| compound | symmetry | system | functional | result | lab value |
|---|---|---|---|---|---|
| ordered Cd0.5Zn0.5S | P3m1, no. 156 | -3.6% [1-100] uniaxial strain | HSE06@PBE | calculated bandgap energy 2.3 eV | - |
| Ba3N | P63/mcm, no. 193 | -0.5% [0001] uniaxial strain | PBE | unit cell dimension a 7.714 Å; cell length c 7.021 Å; volumetric mass density 3.910 g/cm³; average nearest-neighbour interatomic distance 2.732 Å; smallest first-neighbour distance of barium 2.732 Å; longest Ba–X distance (X = first-shell neighbor) 2.732 Å | unstrained Ba3N (P63/mcm): a = 7.642, c = 7.05 Å (experimental cell) |